Simulation summary

r²SCAN+D4 gives GeRh [Pnma] a lattice constant a of 5.649 Å, a lattice constant b of 3.292 Å and a lattice constant c of 6.421 Å. As measured, it has a = 5.704, b = 3.215, c = 6.504 Å (orthorhombic MnP-type, Pnma setting, single crystal X-ray diffraction, on the paper's own axes).
BLYP predicts that santarosaite (B2CuO4) has a lattice constant a of 11.679 Å and a lattice constant c of 5.745 Å. As measured, it has a = 11.506, c = 5.644 Å (tetragonal).
r²SCAN+D3 gives Ba3GeS5 [Pnma] a lattice constant a of 12.007 Å, a lattice constant b of 9.558 Å and a lattice constant c of 8.606 Å. Experiment gives Ba3GeS5 (Pnma) a = 12.053, b = 9.55, c = 8.598 Å (296 K, diffraction, on the paper's own axes).
r²SCANh gives I5Nb [P-1] a lattice constant a of 7.267 Å, a lattice constant b of 7.849 Å, a lattice constant c of 10.591 Å, a cell angle α of 109.29 degrees, a cell angle β of 91.14 degrees and a cell angle γ of 116.01 degrees. Measurements on I5Nb (P-1) find a = 7.591, b = 10.322, c = 6.977 Å (X-ray diffraction, on the paper's own axes).
r²SCAN-L predicts that rhombohedral BiI3 [R-3] has a lattice constant a of 7.688 Å and a lattice constant c of 21.625 Å. In the lab, BiI3 (R-3) shows a = 7.5, c = 20.68 Å (BiI3 type).
vdW-DF2 predicts that AgAuTe4 [P2/c] has a lattice constant a of 9.453 Å, a lattice constant b of 4.849 Å, a lattice constant c of 10.678 Å and a cell angle β of 124.05 degrees. Measurements on AgAuTe4 (P2/c) find b = 4.478 Å (X-ray structure refinement, on the paper's own axes).
BEEF-vdW predicts that half-Heusler HfNiSn [F-43m] has a lattice constant a of 6.140 Å. Measurements on HfNiSn (F-43m) find a = 6.08 Å (half-Heusler, MgAgAs type).
LDA predicts that N2O6Sr [Pa-3] has a lattice constant a of 7.557 Å. Experimentally, N2O6Sr (Pa-3) has a = 7.781 Å (diffraction).
revTPSS gives CoS2 [Pa-3] a lattice constant a of 5.474 Å. In experiments on it, a = 5.534 Å (pyrite).
r²SCAN+D3 predicts that OsO2 [P42/mnm] has a lattice constant a of 4.457 Å and a lattice constant c of 3.190 Å. Experiment gives it a = 4.51, c = 3.19 Å (tetragonal).
GGA-PBE gives AgCs2S4V [Fddd] a lattice constant a of 5.858 Å, a lattice constant b of 14.371 Å and a lattice constant c of 24.885 Å. In experiments on it, a = 5.846, b = 13.943, c = 24.241 Å (diffraction, on the paper's own axes).
r²SCAN0 predicts that CsTe3TmZn [Cmcm] has a lattice constant a of 4.376 Å, a lattice constant b of 17.062 Å and a lattice constant c of 11.576 Å. Experimentally, it has a = 4.347, b = 16.712, c = 11.516 Å (153 K, diffraction, on the paper's own axes).